Computed values

L12 AgPt3 (space group Pm-3m) by revPBE => volume 16.2 Å³ per atom [experiment: volume = 14.83 Å³/atom (diffraction)]
LuSc3Au4Sn4 (space group P-43m) by DFT (PBE) => volume 23.4 Å³ per atom